Calculations on Al3BP3Sb (Pmm2) with r2SCAN yield a mean atomic volume of 20.1 Å^3/atom.
Calculations on GaS (R-3m, #166) (uniaxial [0001] strain of -1%) with PET-OMat-S+D3(BJ) (machine-learned potential) yield a mean atomic volume of 21.3 Å^3/atom. In the lab, unstrained GaS (P63/mmc) shows a volume of 21.57 Å³/atom (diffraction).
Calculations on AlMo (Cm, #8) with r2SCAN yield a mean atomic volume of 15.2 Å^3/atom.
Calculations on AgIrTi4 (P4/mmm, #123) with PET-OMat-S (machine-learned potential) yield a mean atomic volume of 16.5 Å^3/atom.
With EAM (force field), we obtain for Cu2TiPt (Cmmm, #65) (remark: doubtful: it relaxed to a cell whose proportions differ from the given one's by over 8%) a mean atomic volume of 13.5 Å^3/atom.
With r2SCAN, we obtain for Ga3InP4 (Pm, #6) a mean atomic volume of 21.6 Å^3/atom.
Calculations on KRbH2 (R3m, #160) with vdW-DF yield a mean atomic volume of 26.1 Å^3/atom.
With PBEsol, we obtain for AuAg2Li3F6 (C2/m, #12) a mean atomic volume of 11.8 Å^3/atom.
With MACE-MPA-0 (machine-learned potential), we obtain for KNbS3 (R-3) a mean atomic volume of 26.9 Å^3/atom.
With PET-OMat-S (machine-learned potential), we obtain for ZnPdPtTi (I-4m2, #119) a mean atomic volume of 14.9 Å^3/atom.
Calculations on Ga2AlSb3 (P31m) with PET-OMat-S (machine-learned potential) yield a mean atomic volume of 30.1 Å^3/atom.
With HSE06+D3(BJ), we obtain for In4Se3S (R3m) a mean atomic volume of 27.4 Å^3/atom.
With optB88-vdW, we obtain for hexagonal NbSi2 a mean atomic volume of 15.0 Å^3/atom. Measurements on NbSi2 (P6222) find a volume of 14.60 Å³/atom (diffraction).
Calculations on NiPtSi (P3m1, #156) (uniaxial [1-100] strain of +3.6%) with r2SCAN yield a mean atomic volume of 13.5 Å^3/atom.
With PET-MAD-S 1.6 (machine-learned potential), we obtain for Hf2CN4 (P-3m1, #164) a mean atomic volume of 12.3 Å^3/atom.
With HSE06, we obtain for BaPdNiSi (R3m) a mean atomic volume of 21.2 Å^3/atom.
With PET-MAD-S 1.6 (machine-learned potential), we obtain for Al4NP2As (Pmm2) (+0.5% uniaxial strain along [001]) a mean atomic volume of 18.0 Å^3/atom.
With LDA, we obtain for A-type Y2O3 (P-3m1, #164) a mean atomic volume of 12.8 Å^3/atom. Experiment gives Y2O3 (Ia-3) a volume of 14.87 Å³/atom (diffraction).
With BEEF-vdW, we obtain for HfO2 (P4_2/nmc, #137) (-3.6% (001) biaxial strain) a mean atomic volume of 10.8 Å^3/atom. Measurements on unstrained HfO2 (P21/c) find a volume of 11.53 Å³/atom (diffraction).
With r²SCAN+rVV10, we obtain for WAgPtNi (I-4m2) a mean atomic volume of 14.3 Å^3/atom.
Calculations on Ga3InPAs3 (Pmm2, #25) with vdW-DF3-opt1 yield a mean atomic volume of 23.5 Å^3/atom.
With r2SCAN, we obtain for MgB2C2 (Pnnm, #58) (at a pressure of 15 GPa) a mean atomic volume of 8.3 Å^3/atom.
Calculations on MgCd2SSe2 (P3m1, #156) with PBEsol yield a mean atomic volume of 26.2 Å^3/atom.
Calculations on InNa5O4 (C2/m, #12) with HSE06 yield a mean atomic volume of 15.5 Å^3/atom.
With HSE06, we obtain for NaIBr2 (C2/m, #12) a mean atomic volume of 38.6 Å^3/atom.
With SG4, we obtain for AgPt (P6_3/mmc, #194) a mean atomic volume of 15.6 Å^3/atom.
With CHGNet 0.3.0 (machine-learned potential), we obtain for VHfSc2O (P4/mmm, #123) (remark: not the ground state) a mean atomic volume of 17.7 Å^3/atom.
With BEEF-vdW, we obtain for AgNi2Sb (Fm-3m, #225) a mean atomic volume of 15.2 Å^3/atom.
Calculations on NiAuMg2 (P4/mmm, #123) with TPSS yield a mean atomic volume of 15.8 Å^3/atom.
With SevenNet-0 (machine-learned potential), we obtain for Al3Au2IrTi2Hf (Amm2, #38) a mean atomic volume of 17.5 Å^3/atom.
Calculations on IrLaP (I4_1md, #109) with vdW-DF-cx yield a mean atomic volume of 20.4 Å^3/atom.
Calculations on ZnSnPb2Te4 (Pm, #6) with MACE-MPA-0 (machine-learned potential) yield a mean atomic volume of 39.5 Å^3/atom.